Computed values

Li2 Mg1 Tl1 (Fm-3m)
functional: r²SCAN+rVV10
mean atomic volume: 18.6 Å³/atom
measured: volume 19.68 Å³/atom (diffraction)

C4 Hf1 Ti3 (Pm-3m)
functional: r²SCAN
formation enthalpy: -0.95 eV atom⁻¹

FeSi-type osmium monosilicide
functional: r²SCAN+rVV10
mean atomic volume: 13.4 Å³/atom
measured: volume 13.22 Å³/atom (diffraction)

1T-Li2MnO2
functional: r²SCAN+U
K0: 115 GPa

Bi4 La5 Se1(011) surface (Immm)
functional: r²SCAN+rVV10
work function φ: 3.19 eV

Ca3 Ga2 N4 (C2/c)
functional: r²SCAN+rVV10
K0: 121 GPa

Ce1 Co1 Ge1 (P4/nmm)
functional: PBEsol
formation enthalpy: -0.58 eV atom⁻¹

B6 Fe21 Mn2(111) surface (Fm-3m)
functional: RPBE
ΔE_H (RPBE): -0.56 eV
DFT-RPBE CH3 adsorption energy: 0.57 eV
RPBE adsorption energy of H relative to that of CH3: -1.13 eV